- (112̄0) rhombohedral Zr₃Pd₄ surface (R3̄): r2SCAN+rVV10 E_surf 1.9 J/m^2
- (100) cubic ScZr₃N₄ surface (Pm3̄m): RPBE RPBE-calculated hydrogen adsorption energy ΔE_H* -0.11 eV, RPBE-calculated nitrogen adsorption energy ΔE_N* 0.78 eV, DFT-RPBE ΔΔE_ads(H − N) -0.888 eV
- BeCdSn2As4 (I-4): r2SCAN+rVV10 calculated direct band gap 0.49 eV, calculated E_gap with SO coupling 0.39 eV
- rhombohedral Sr₃MgTiO₆ (R3̄c), ISPIN = 1: r²SCAN formation energy -3.2 eV/atom
- triclinic BiZrO₄ (P1̄): an optimally tuned hybrid with spin-orbit coupling calculated band gap 2.6 eV
- orthorhombic Ba₂CdAs₂ (Cmc2₁): HSE06 with spin-orbit coupling minimum direct gap minus fundamental gap from HSE06 with spin-orbit coupling 0.00 eV, spin–orbit lowering of the HSE06 gap E_g 0.05 eV
- orthorhombic LaI₃ (Cmcm): HSE06 calculated band gap 2.6 eV [experimental value: band gap 3.3 eV]
- (112) tetragonal ThPb surface (I4₁/amd): r²SCAN (remark: on (112), next to Th) DFT-r2SCAN reaction barrier for NH₃ dissociation from the adsorbed molecular precursor 0.98 eV, r2SCAN transition-state energy for NH₃ dissociation -0.005 eV, energy of dissociatively adsorbed NH₃ with adjacent fragments, using the r²SCAN functional -2.14 eV
- C14 YRu₂: r²SCAN compression modulus 177 GPa
- (4̄11) triclinic NdIn₃Al₈Sb₁₂ surface (P1): r²SCAN E_surf 0.6 J/m^2
- orthorhombic VSbO₄ (Pbcn): r2SCAN+rVV10 mass per unit volume 5.00 g/cm3, energy above the lowest-energy combination of other phases 90 meV/atom, E_coh per atom 5.24 eV/atom [experimental value: VSbO4 (P42/mnm): density 5980 kg/m³]
- (100) Nb surface, slab: large: r²SCAN ΔE_ads(CO) at the r²SCAN level -3.626 eV
- tetragonal AgInSiSe₄ (I4̄): HSE06 with spin-orbit coupling calculated band gap 2.2 eV
- ErTl2 (Cmmm): r²SCAN compression modulus 59 GPa
- orthorhombic Ag₂SnTeSe₂ (Cmc2₁): r2SCAN+rVV10 mass per unit volume 5.88 g/cm3, energy above the lowest-energy combination of other phases 61 meV/atom, E_coh per atom 3.15 eV/atom
- rhombohedral ScZr₄Te₈ (R3̄m): r2SCAN+rVV10 mass per unit volume 6.25 g/cm3, energy above the lowest-energy combination of other phases 23 meV/atom, E_coh per atom 4.83 eV/atom, total density of states (TDOS) at E_F 0.47 per eV per atom
- tetragonal CsGaBi (P4/nmm): r2SCAN+rVV10 formation energy -0.4 eV/atom
- (131) monoclinic TiNb₅C₅ surface (Cm), slab: large: r²SCAN H adsorption energy (r2SCAN) -0.74 eV, Cl adsorption energy (r2SCAN) -2.15 eV, r2SCAN adsorption energy of H relative to that of Cl 1.41 eV
- Ca7Ni12VO32 (P1): r2SCAN+U (remark: the magnetic order is undecided) total magnetic moment per atom 0.1 μB per atom
- KLuZnTe3 (Cmcm): r2SCAN+rVV10 atomic volume 32 Å3/atom
- cubic ordered In₀.₈₇₅Al₀.₁₂₅As (F4̄3m), Na atom occupying an In lattice site: the study of a defect (r2SCAN+rVV10, against HSE06's band edges) defect formation energy E_f (E_F at midgap, most favorable chemical potentials) 2.29 eV, ΔH_f of the defect at E_F = E_VBM + E_g/2 on its energetically preferred site, in its most favorable growth limit 2.29 eV
- (110) cubic ZrCu₂Zn surface (Fm3̄m): RPBE RPBE-calculated hydrogen adsorption energy ΔE_H* -0.78 eV, ΔE_ads(CH₃) at the RPBE level 0.30 eV, RPBE adsorption energy of H relative to that of CH₃ -1.08 eV
- BiSb3S6 (Pmc21): G₀W₀@r2SCAN, before the exciton calculated QP gap E_g (G₀W₀, no e–h interaction) 1.84 eV
- HgGa4As4S (R3m), (11-20) surface: r2SCAN+rVV10 semilocal electron affinity χ = E_vac − E_C 4.53 eV, ionization potential (semilocal DFT) 5.26 eV
- tetragonal ordered Mg₁.₅Hg₀.₅Ag (P4/mmm): r2SCAN+rVV10 mass per unit volume 7.31 g/cm3, energy above the lowest-energy combination of other phases 1 meV/atom, E_coh per atom 2.30 eV/atom, total density of states (TDOS) at E_F 0.26 per eV per atom
- (111) monoclinic Pd₆CuSb surface (C2/m): r²SCAN work function 4.8 eV
- tetragonal Ti₅In₂Al (I4/mmm): r2SCAN+rVV10 compression modulus 107 GPa
- LiNiIrF6 (P42nm): r2SCAN+U atomic volume 11 Å3/atom
- monoclinic Gd₅Te₇ (C2/m): r²SCAN formation energy -1.6 eV/atom
- monoclinic LaSc₃Te₆ (P2₁/m): r²SCAN total magnetic moment per atom 0.0 μB per atom
- monoclinic RuGa₁₅Si₈Te₈ (C2): r2SCAN+rVV10 formation energy -0.1 eV/atom
- NaGeSbO5 (C2/c): HSE06 total magnetic moment per atom 0.0 μB per atom